When FeCo2Si (Fm-3m) is measured, the ordered moment is 2.6 μB (L2_1 full Heusler, for Fe, 300 K, XMCD at L2). With PW91, we obtain for cubic iron cobalt silicide FeCo2Si (Fm-3m) a ⟨v_F⟩ of 2.446 10⁵ m/s and a maximum local spin moment of 2.639 Bohr magnetons. Calculations on AlCo (Pm-3m) (on the lattice of SiCo) with LDA (remark: doubtful) yield a ⟨v_F⟩ of 3.261 10⁵ m/s. With r2SCAN, we obtain for 4H-gold (P6_3/mmc) (remark: doubtful) a ⟨v_F⟩ of 13.27 10⁵ m/s. Calculations on B2 CdAg (in the unit cell of MgAg) with LDA (remark: doubtful) yield a ⟨v_F⟩ of 15.01 10⁵ m/s. Calculations on trigonal ordered W0.5Mo0.5N (P3m1) (+2% (10-10) biaxial strain, out-of-plane dimension fixed) with revPBE (remark: doubtful) yield a ⟨v_F⟩ of 3.298 10⁵ m/s. Calculations on Sb (P63/mmc) with r2SCAN yield a ⟨v_F⟩ of 10.89 10⁵ m/s. Calculations on B2 YZn (Pm-3m) with r2SCAN yield a ⟨v_F⟩ of 3.899 10⁵ m/s. With r2SCAN, we obtain for L11 PtCu (R-3m) (biaxially strained by -0.5% in the (0001) plane) a ⟨v_F⟩ of 8.234 10⁵ m/s, a strain energy E_s of 1.011 meV per atom and a half-trace of the in-plane stress tensor (compression negative) of -2.038 GPa. Calculations on hexagonal titanium molybdenum nitride TiMoN2 (P-6m2) (4 GPa) with r2SCAN yield a ⟨v_F⟩ of 2.466 10⁵ m/s. With PBEsol, we obtain for rhombohedral cadmium ruthenium phosphide CdRuP2 (R3m) a ⟨v_F⟩ of 3.683 10⁵ m/s. Calculations on RuAg2 (Fm-3m) with PBE (remark: doubtful) yield a ⟨v_F⟩ of 2.447 10⁵ m/s. With LDA, we obtain for hexagonal ordered Hf0.5Zr0.5 (P-6m2) (4.5 GPa) (remark: doubtful) a ⟨v_F⟩ of 2.973 10⁵ m/s. With LDA, we obtain for cubic intermetallic CoAg (Pm-3m) (remark: doubtful) a ⟨v_F⟩ of 2.998 10⁵ m/s. Calculations on trigonal VSbCl (P3m1) (in the unit cell of TaSbCl) with vdW-DF-cx yield a ⟨v_F⟩ of 1.838 10⁵ m/s and a maximum local spin moment of 0.871 Bohr magnetons. Calculations on δ-TiH2 (Fm-3m) with LDA yield a ⟨v_F⟩ of 1.974 10⁵ m/s. With PBE, we obtain for rhombohedral nickel cobalt oxide NiCoO2 (R-3m) a ⟨v_F⟩ of 2.893 10⁵ m/s. With PBE, we obtain for rhombohedral intermetallic AgAl (R-3m) (remark: doubtful) a ⟨v_F⟩ of 9.598 10⁵ m/s. With TPSS, we obtain for hexagonal ordered Zr0.5Hf0.5N (P-6m2) (remark: doubtful) a ⟨v_F⟩ of 4.741 10⁵ m/s. In the lab, Ni3Fe (phase not stated) shows an ordered moment of 2.91 μB (for Fe). Calculations on cubic intermetallic Ni3Fe (Fm-3m) with r2SCAN yield a ⟨v_F⟩ of 2.618 10⁵ m/s and a maximum local spin moment of 3.097 Bohr magnetons. With LDA, we obtain for dhcp aluminium (P6_3/mmc) (remark: doubtful) a ⟨v_F⟩ of 12.62 10⁵ m/s. With AM05, we obtain for rock-salt argentous fluoride (+1% (110) biaxial strain, out-of-plane dimension fixed) a ⟨v_F⟩ of 2.081 10⁵ m/s, a strain energy E_s of 0.556 meV per atom and a half-trace of the in-plane stress tensor (compression negative) of 1.258 GPa. With PBE, we obtain for InGaNSb (R3m) (+2.4% biaxial strain in the (0001) plane, other dimensions held) (remark: doubtful) a ⟨v_F⟩ of 3.961 10⁵ m/s. With PBE, we obtain for orthorhombic ordered TiSe0.5S0.5 (Imm2) (+1.5% (100) biaxial strain, out-of-plane dimension fixed) a ⟨v_F⟩ of 2.120 10⁵ m/s, a strain energy E_s of 6.835 meV per atom and a half-trace of the in-plane stress tensor (compression negative) of 4.528 GPa. With LDA, we obtain for trigonal WSeTe (P3m1) a ⟨v_F⟩ of 3.474 10⁵ m/s.